Simulation summary

PBEsol gives VRuCoNi in Pmmm a lattice constant a of 3.517 angstrom, a b-axis lattice constant of 3.573 angstrom, a c of 3.666 angstrom, a density ρ of 9.722 g cm⁻³ and an avg. NN distance rNN of 2.507 angstrom. r2SCAN predicts that Pd2AuMg in P42/mmc, tetragonal (+1.5% uniaxial deformation along [110]) has a lattice constant a of 6.538 angstrom, a c of 5.996 angstrom, a density ρ of 11.25 g cm⁻³, an avg. NN distance rNN of 2.719 angstrom, a min. Pd–1NN distance of 2.682 angstrom and a maximum first-shell bond length around palladium of 3.373 angstrom. PBEsol gives FeTi2S4 in F-43m (-1.5% biaxial strain in the (111) plane) a lattice constant a of 9.824 angstrom, a density ρ of 3.922 g cm⁻³, an avg. NN distance rNN of 2.247 angstrom, a min. S–1NN distance of 2.174 angstrom, a maximum first-shell bond length around sulfur of 2.432 angstrom and a strain component in the direction normal to (111) of 1.518 %. When unstrained FeTi2S4 (heideite, C2/m) is measured, the density is 3.95 g/cm³. r2SCAN gives V6AlSn in Pm-3 a lattice constant a of 4.860 angstrom, a density ρ of 6.528 g cm⁻³ and an avg. NN distance rNN of 2.376 angstrom. r2SCAN gives ScTe in P63/mmc a lattice constant a of 4.131 angstrom, a c of 13.75 angstrom, a density ρ of 5.640 g cm⁻³, an avg. NN distance rNN of 2.919 angstrom, a min. Sc–1NN distance of 2.898 angstrom and a maximum first-shell bond length around scandium of 2.983 angstrom. In experiments on ScTe (P63/mmc), a = 4.097, c = 13.602 Å (293 K, diffraction). In experiments on ScTe (hexagonal, P63/mmc), the density is 5.65 g/cm³ (298 K). r2SCAN gives Ti2PtNiSi2 in R3m, rhombohedral (+1.2% uniaxial deformation along [11-20]) a lattice constant a of 4.040 angstrom, a c of 19.77 angstrom, a density ρ of 7.175 g cm⁻³, an avg. NN distance rNN of 2.423 angstrom, a min. Pt–1NN distance of 2.503 angstrom and a maximum first-shell bond length around platinum of 2.550 angstrom. r²SCAN+D3(BJ) predicts that C5H5BO4 in P21/c, monoclinic ((001)-plane biaxial strain: -2.4%) has a lattice constant a of 3.521 angstrom, a b-axis lattice constant of 13.84 angstrom, a c of 11.38 angstrom, a density ρ of 1.688 g cm⁻³, an avg. NN distance rNN of 1.142 angstrom and a min. B–1NN distance of 1.353 angstrom. As measured, C5H5BO4 (P21/c) has a = 3.66, b = 14.252, c = 11.447 Å (100 K, on the paper's own axes). r2SCAN gives Nb2RuCo3 in R-3m a lattice constant a of 4.767 angstrom, a c of 12.04 angstrom, a density ρ of 9.750 g cm⁻³, an avg. NN distance rNN of 2.530 angstrom, a min. Nb–1NN distance of 2.798 angstrom and a maximum first-shell bond length around niobium of 2.957 angstrom. r²SCAN+D3(BJ) gives Zr3SSe3Te2 in P3m1 a lattice constant a of 3.821 angstrom, a c of 19.05 angstrom, a density ρ of 5.499 g cm⁻³, an avg. NN distance rNN of 2.707 angstrom, a min. S–1NN distance of 2.584 angstrom and a maximum first-shell bond length around sulfur of 2.584 angstrom. PBEsol predicts that CoCu3Al in I4mm, tetragonal has a lattice constant a of 2.921 angstrom, a c of 13.68 angstrom, a density ρ of 7.870 g cm⁻³ and an avg. NN distance rNN of 2.462 angstrom. r2SCAN gives Ga2AsBi in I-42d, tetragonal (external pressure of 1.5 GPa) a lattice constant a of 5.966 angstrom, a c of 11.82 angstrom, a density ρ of 6.684 g cm⁻³, an avg. NN distance rNN of 2.520 angstrom, a min. Ga–1NN distance of 2.460 angstrom and a maximum first-shell bond length around gallium of 2.702 angstrom. r2SCAN gives Rh4InAl3 in P4/mmm, tetragonal a lattice constant a of 4.268 angstrom, a c of 6.194 angstrom, a density ρ of 8.940 g cm⁻³, an avg. NN distance rNN of 2.615 angstrom, a min. Al–1NN distance of 2.592 angstrom and a maximum first-shell bond length around aluminum of 3.097 angstrom.